formula & symmetry & case & experiment & method & remark & theoretical minimum direct band gap [eV] \\
\hline
ScSbO$_4$ & Cmmm, orthorhombic & on the lattice of ScBiO4 & - & hybrid DFT (HSE06) & - & 2.579 \\
In$_2$NaCsO$_2$ & Cm, monoclinic & - & - & r2SCAN+D3(BJ) & - & 1.640 \\
SnSi$_7$ & P-4m2, tetragonal & +2.4% biaxial strain in the (001) plane & - & rSCAN & - & 0.432 \\
PbRaSO$_6$ & P312, trigonal & - & - & HISS+SOC & - & 4.049 \\
TaRbSCl$_4$ & C2, monoclinic & +2% biaxial strain in the (010) plane & - & hybrid DFT (HSE06) & - & 3.615 \\
MoMgN$_2$ & P6$_3$/mmc, hexagonal & - & - & RS-DDH & - & 2.183 \\
ZrCa$_6$Se$_8$ & Fm-3m, cubic & at 1 GPa & - & DFT (PBEsol) & - & 1.483 \\
ScAlCO & P63mc & +1.6% uniaxial strain along [1-100], other dimensions held & - & DD-RSH-CAM & - & 3.666 \\
Cs2CaCd2S4 & C2/m & on the lattice of Cs2CaCd2Se4 & - & GW (G0W0 from r2SCAN) & - & 3.351 \\
SnS & Pnma & +1.2% uniaxial strain along [001] & unstrained SnS (alpha-SnS, orthorhombic Pnma): smallest direct gap = 1.3 eV (single crystal, 300 K, spectroscopic ellipsometry) & optB86b-vdW & - & 0.861 \\
AgCNS & C2/c & +4.5% shear strain between [010] and [100] & - & DFT (r2SCAN) & doubtful: it relaxed to a cell whose proportions differ from the given one's by over 8% & 2.961 \\
Sc$_7$YSr$_4$O$_{16}$ & Pm, monoclinic & at 4 GPa & - & B1WC & - & 4.946 \\
Al$_5$InPAs$_5$ & Pmm2, orthorhombic & - & - & DD-r2SCANH & - & 2.224 \\
Y$_2$O$_2$Se & P-3m1, trigonal & +1.2% biaxial strain in the (0001) plane & - & hybrid DFT (HSE06) & - & 3.486 \\
InAuHf & F-43m, cubic & - & - & TASK & - & 1.392 \\
InPS4 & I-4 & - & band gap = 3.44 eV & DD-r2SCANH & - & 4.123 \\